DFT results

Within r2SCAN, the (100) surface of Sr2Pt4Si3 (I-4m2) (4.1 Å film) is found to have an average distance from each atom to its closest neighbor of 2.494 Å, a distance between the top and bottom atomic planes of the slab of 3.327 Å and a closest atom–atom distance of 2.316 Å. Within WC, a Fe-on-Co substitution (Fe_Co) in magnesium cobalt hydride (Mg₂CoH₅) (P4/nmm) (site fraction 1/8) is found to have a total spin moment m_s of the cell of 1.002 μB and a highest spin moment of any atom of 0.363 μB. Within HSE03, the (010) surface of Co6Ga5Ge (Cmmm) (6.0 Å film) (remark: doubtful: it includes the strain energy of another functional's geometry) is found to have a specific surface energy of 1.0 J/m². Within PBEsol, a neutral missing Cu atom (V_Cu) in Ni-Cu compound Ni₅Cu₄ (I4/mmm) (Ni-rich limit, 27-atom supercell) is found to have a ΔE_f of 1.7 eV. Na substituting for Zn in Cu2ZnGeTe4 (I-42m) (1 in 4) was studied in HSE06, where its computed maximum bandgap in the neighbourhood of the Fermi energy equals 0.617 eV and its computed ε(lowest unoccupied) − ε(highest occupied) equals 0.000 eV. Within HSEsol, the Mn-Co-Ga compound Mn₃Co₄Ga (I4/mmm) is found to have a mean density of states in a window of roughly ±0.2 eV centred on E_F of 0.309 states/eV per atom, a spin polarization near the Fermi level of -23.19 % and a highest spin moment of any atom of 3.614 μB. Within SevenNet-l3i5 (machine-learned potential), LaRhPdSi2 (I-4m2) is found to have a Voigt–Reuss–Hill shear modulus of 38.50 GPa, an isotropic Young's modulus in the Voigt–Reuss–Hill (VRH) scheme of 104.7 GPa, a second-order elastic constant C11 of 172.6 GPa, a second-order elastic constant C12 of 93.46 GPa, a second-order elastic constant C13 of 104.3 GPa and a second-order elastic constant C33 of 170.4 GPa. Within DD-r²SCANH, Be₃HgTe₂S₂ (Cmm2) is found to have a computed bandgap energy of 1.7 eV. Measurements on MnPt3 (Pm-3m) find a net moment of 1.01 μB/atom (give or take 0.08, on a bulk sample). the Mn-Pt compound MnPt₃ (P6₃/mmc) was studied in PBEsol, where its net magnetic moment μ equals 1.1 μB/atom. The (001) surface of ZrFe4Si2 (P42/mnm) (3.7 Å film) was studied in r2SCAN, where its specific surface energy equals 2.1 J/m². A (0001)-oriented surface of Zr-Zn compound ZrZn₃ (P6₃/mmc) (10.8-Å-thick slab) was studied in PBEsol, where its specific surface energy equals 1.6 J/m². Within MS2, ytterbium rhodium silicide (YbRh₂Si₂) (I4/mmm) is found to have a mean density of states in a window of roughly ±0.4 eV centred on E_F of 0.321 states/eV per atom. calcium iridium silver carbide (Ca₂IrAgC) (P4/mmm) was studied in r²SCAN+SOC, where its mean density of states in a window of roughly ±0.4 eV centred on E_F equals 0.351 states/eV per atom. Within r2SCAN, a Cu-on-Zn substitution (Cu_Zn) (site 2 of 3) in magnesium zinc oxide (Mg₂Zn₅O₇) (Immm) (Cu doping level: 10%) is found to have a total spin moment m_s of the cell of 1 μB and a highest spin moment of any atom of 0.660 μB. Within PBEsol, a neutral missing U atom (V_U) in uranium calcium oxide (UCaO₄) (R3̄m) (vs. pure elements, 24 atoms/cell) is found to have a ΔE_f of 22.0 eV. Within r²SCAN+D3(BJ), a 2D form of GaSF (Pnnm) (1L) is found to have an electron band mass of 0.36 m0. the Ca-La-In-Ga compound CaLaInGa (F4̄3m) was studied in PBEsol, where its computed bandgap energy equals 0.0 eV. Within HSEsol+SOC, a (110)-oriented surface of Ba-La-Au compound Ba₂LaAu (P4mm) (13.8-Å-thick slab) is found to have a computed bandgap energy of 0.0 eV. A neutral Ca-on-Mg antisite (site 3 of 3) in CaMg5Sc4 (P4/mmm) (40-atom cell) was studied in HSE06, where its mean density of states in a window of roughly ±0.4 eV centred on E_F equals 0.759 states/eV per atom. Within PBEsol, a (110)-oriented surface of Nb-Ru compound Nb₅Ru (P4/mmm) (9.1-Å-thick slab) is found to have a specific surface energy of 2.5 J/m². Sc2LiAlGa (Pmc21) was studied in PET-OMAD-S (machine-learned potential), where its enthalpy of formation equals -0.3 eV/atom. The (010) surface of Ca5MgS6 (C2/m) (5.9 Å film) was studied in HSE12s, where its computed bandgap energy equals 2.4 eV. Within PBEsol, a (0001)-oriented surface of Ag-Cu compound AgCu₂ (P3₁12) (13.0-Å-thick slab) (remark: doubtful) is found to have a work function Φ of 4.8 eV. Within r2SCAN, Mg2Co2Ge (C2/m) is found to have a mean density of states in a window of roughly ±0.4 eV centred on E_F of 0.554 states/eV per atom, a spin polarization near the Fermi level of -0.38 % and a highest spin moment of any atom of 0.592 μB. Within rVV10, a 2D form of SbSe₂ (C2/m) (1L) is found to have a cleavage energy of 0.5 J/m². Within PBE0, a Cr-on-Mo substitution (Cr_Mo) (site 2 of 2) in copper molybdenum oxide (Cu₃Mo₂O₉) (P1̄) (site fraction 1/4) is found to have a computed maximum bandgap in the neighbourhood of the Fermi energy of 3.806 eV, a computed ε(lowest unoccupied) − ε(highest occupied) of 3.806 eV, a total spin moment m_s of the cell of 5.994 μB and a highest spin moment of any atom of 0.748 μB. Within TASK, a 2D form of GeBi₂Se₄ (R3̄m) (1L) is found to have an electron affinity (EA) of 4.3 eV. Within PBEsol, tantalum molybdenum nitride (Ta₃MoN₄) (P2/m) is found to have a mean density of states in a window of roughly ±0.2 eV centred on E_F of 0.355 states/eV per atom, a Voigt–Reuss–Hill shear modulus of 214.2 GPa, an isotropic Young's modulus in the Voigt–Reuss–Hill (VRH) scheme of 536.0 GPa, an isotropic Poisson ratio (VRH) of 0.251, a polycrystalline longitudinal sound velocity of 6.817 km/s and a v_t (polycrystal) of 3.929 km/s. The (10-10) surface of Fr2ThI6 (P-3m1) (14.5 Å film) was studied in HSE06, where its average distance from each atom to its closest neighbor equals 3.289 Å, its distance between the top and bottom atomic planes of the slab equals 12.51 Å and its closest atom–atom distance equals 3.037 Å. the Ti-Ru-Ag-Al compound TiRuAgAl (I4̄m2) was studied in r²SCAN+rVV10, where its volume per atom equals 15 Å³/atom. Within SevenNet-0 (machine-learned potential), the Ca-Pt-In compound Ca₈PtIn₂ (C2/m) is found to have a bulk modulus B of 24 GPa. Within LDA, the (101) surface of Ga2Sn2Bi (I4/mmm) (3.8 Å film) (remark: doubtful: it includes the strain energy of another functional's geometry) is found to have a specific surface energy of 0.6 J/m².